LaCuGa3 (I4mm), neutral La vacancy, 25-atom cell by DFT (PBEsol) → electronic density of states near the Fermi level (within about 0.4 eV) 0.381 states/eV per atom
2H-TaS2 (P63/mmc), neutral N interstitial, 24-atom cell, S-rich by PBE+D3(BJ) → defect formation enthalpy ΔHf 1.40 eV
HfNb₃N₄ (P-6m2), neutral Hf vacancy, 32-atom host supercell, chemical potentials taken from the elemental phases by MACE-MPA-0 (machine-learned potential) → defect formation enthalpy ΔHf 2.09 eV
GeSiN2O (Cm), (010) surface, 7.5 Å film by r²SCAN+rVV10 → surface energy 2.24 J m-2
BiSbSeS2, sheet by DFT (PBE) → formation energy from the elements -0.29 eV/atom
Al₇SnTe₂Se₂S₄ (Cm), two widely spaced dopants by PET-OMAD-S+D3(BJ) (machine-learned potential) → defect pairing energy (negative when pairing is favourable) 0.541 eV
MnFe₂Co₂ (Imm2), (010) slab, 3.5 Å thick film by DFT (PBEsol) → electronic density of states near the Fermi level (within about 0.2 eV) 1.269 states/eV per atom, spin polarization near the Fermi level -56.59 %, highest spin moment of any atom 3.075 Bohr magnetons
wurtzite magnesium oxide, (10-10) slab, 11.4 Å thick film by HSE06 hybrid DFT → ionization potential (IP) 6.55 eV; vs lab value: MgO (Fm-3m): ionisation energy 6.7 eV (MIES)
ZrSn₂GeO₈ (I-4) by DFT (PBEsol) → V/N 10.9 Å³ per atom
carbon (R-3m), atomically thin sheet, 1L nanosheet by optB86b-vdW → cleavage energy 0.39 J m-2
SnGe (R3m) by DFT (PBEsol) → V/N 28.8 Å³ per atom
WMoN₂ (P3m1) by DFT (PBEsol) → cell length a 5.676 Å, c-axis length 5.676 Å
Ba₂ZrTiO₆ (P4mm), N substituting for O (next to 1 Ti and 1 Zr), x_N = 16.7% by DFT (PBE) → cell spin magnetic moment 1 Bohr magnetons
Ba₂SO (P4/mmm) by DFT (PBE) (remark: doubtful: it includes the strain energy of another functional's geometry) → excess enthalpy over a mechanical mixture of Fm-3m BaO and Fm-3m BaS 199.0 meV atom⁻¹
body-centered tetragonal indium, (100) slab, 7.7 Å thick film by DFT (PBEsol) (remark: doubtful) → electronic density of states near the Fermi level (within about 0.2 eV) 0.435 states/eV per atom
rock-salt lead telluride by PET-OMat-S (machine-learned potential) → formation energy from the elements -0.41 eV/atom; vs lab value: formation enthalpy -70.6 kJ/mol, or -0.366 eV per atom (at 298 K)
SnPtS₄ (P2/m) by DFT (PBEsol) → harmonic average of the effective mass of holes over crystal directions 0.459 m_e
tetragonal SrTiO3 (I4/mcm), neutral Sr vacancy, 30-atom cell, from the pure elements by PET-OMat-S+D3(BJ) (machine-learned potential) → defect formation enthalpy ΔHf 9.05 eV
Fe₂Co₂PtNi₇ (Pmm2) by DFT (PBEsol) → cell length a 3.535 Å, b-axis lattice constant 3.538 Å, c-axis length 10.53 Å
rutile germanium dioxide, (001) slab, 8.7 Å thick film by HSE06@PBE → EA 6.40 eV
Ba₆SiGeO₁₀ (I-42m) by vdW-DF (remark: doubtful: it includes the strain energy of another functional's geometry) → excess enthalpy over a mechanical mixture of I4/mcm Ba₃GeO₅ and I4/mcm Ba₃SiO₅ 3.481 meV atom⁻¹
Al₂Cu (P-3m1), (0001) slab, 12.4 Å thick film by DFT (PBE) → surface energy 1.13 J m-2
GaAl₂P₃ (Imm2) by DFT (PBE) → cell length a 3.896 Å, b-axis lattice constant 11.69 Å, c-axis length 5.505 Å, calculated density 2.870 g/cm^3, average nearest-neighbor distance 2.384 Å, average distance between P and its 4 nearest neighbours 2.385 Å
SiPb (P6₃mc), (10-10) slab, 3.8 Å thick film by DFT (PBE) → theoretical bandgap energy 0.63 eV
Ti₂HfCN₂ (I4/mmm), neutral N self-interstitial, 30-atom host supercell, chemical potentials taken from the elemental phases by PET-MAD-S 1.6 (machine-learned potential) → defect formation enthalpy ΔHf 3.06 eV
Al₂PSb (P3m1), (11-20) slab, 10.2 Å thick film by MACE-MPA-0+D3(BJ) (machine-learned potential) → surface energy 0.67 J m-2
SnGeO₄ (I4₁md) by DFT (PBEsol) → formation energy from the elements -1.74 eV/atom
SnSi₂CGe₂ (Cm) by DFT (PBE) → theoretical bandgap energy 0.00 eV
cubic magnesium stannide, neutral Mg vacancy, Mg-rich environment, 24 atoms per supercell by PET-OMAD-S (machine-learned potential) → defect formation enthalpy ΔHf 1.37 eV
Ni₂Cu₃ (C2/m), (001) slab, 3.9 Å thick film by r2SCAN meta-GGA → electron work function 4.61 eV
rutile ruthenium dioxide, N substituting for O, substitution level 1/16 by r2SCAN meta-GGA (remark: doubtful: the average over energy may be far from the value at the Fermi level itself, and can even change the other way) → electronic density of states near the Fermi level (within about 0.4 eV) 0.573 states/eV per atom
W₂MoS₃Se₃, P substituting for Se (site 3 of 3) in a sheet, x_P = 16.7% by HSE06 hybrid DFT → theoretical largest energy gap near the Fermi level 2.069 eV, theoretical energy gap between occupied and unoccupied states 0.000 eV